Formula & Symmetry & Case & experiment & Functional & Remark & Result \\
\hline
AlGa2Sb3 & I-4m2 & biaxially strained by -3% in the (001) plane, cell otherwise fixed & - & DFT-PBEsol & without LO-TO splitting & top zone-centre optical mode 353 cm⁻¹ \\
AgHgO & P4/mmm & external pressure of 2.5 GPa & - & PBE+D3(BJ) & - & average DOS within approximately ±0.2 eV of the Fermi level 0.397 states/eV per atom; mean Fermi velocity ⟨v_F⟩ 5.601 10⁵ m/s \\
CaPb3 & Pm-3m & - & volume 29.25 Å³/atom (diffraction) & DFT (LDA) & - & V/N 27.2 Å³ per atom \\
Ca2O6PbZr & P4/mmm & - & - & PET-OMat-S (machine-learned potential) & - & lowest Γ-point phonon frequency excluding acoustic modes (imaginary reported as negative) -230.5 cm⁻¹ \\
Nb2TiVO8 & Cm & - & - & DFT-PBEsol & - & largest atomic spin magnetic moment 1.634 μ_B \\
Ga3S4Sb & I4/mmm & - & - & r2SCAN+D3(BJ) & - & average DOS within approximately ±0.2 eV of the Fermi level 0.422 states/eV per atom \\
Ba3BiP & P-6m2 & - & - & DFT-PBE & - & V/N 49.8 Å³ per atom \\
ordered Ga0.5Al0.5Sb & Cm & - & - & DFT (LDA) & doubtful: the gap is so narrow that the bands may be inverted & orientationally averaged effective hole mass (harmonic average) 0.117 m₀ \\
IrAl3 & R-3m & - & - & vdW-DF-cx & - & average DOS within approximately ±0.2 eV of the Fermi level 0.402 states/eV per atom \\
ordered AlP0.4As0.6 & R3m & - & - & DFT-PBEsol & - & orientationally averaged effective hole mass (harmonic average) 0.284 m₀ \\
Br7ITaY & P1 & - & - & SevenNet-l3i5+D3(BJ) (machine-learned potential) & without LO-TO splitting & top zone-centre optical mode 253 cm⁻¹ \\
anatase-type zirconia & I41/amd & - & - & MACE-MPA-0 (machine-learned potential) & - & lowest Γ-point phonon frequency excluding acoustic modes (imaginary reported as negative) 113.1 cm⁻¹ \\
Cd5Pd5Sr2 & P-6m2 & - & - & PW91 & - & average DOS within approximately ±0.4 eV of the Fermi level 0.399 states/eV per atom \\
MoNbS8W2 & Pmm2 & - & - & PBE+D3(BJ) & without LO-TO splitting & top zone-centre optical mode 441 cm⁻¹ \\
BiMn2SbO6 & R3 & - & - & PBE+U & - & net spin moment 0.80 Bohr magnetons per atom \\
CuO & Fm-3m & at 16 GPa & - & DFT-PBE & - & D(E_F) 0.696 states/eV per atom; mean Fermi velocity ⟨v_F⟩ 4.813 10⁵ m/s \\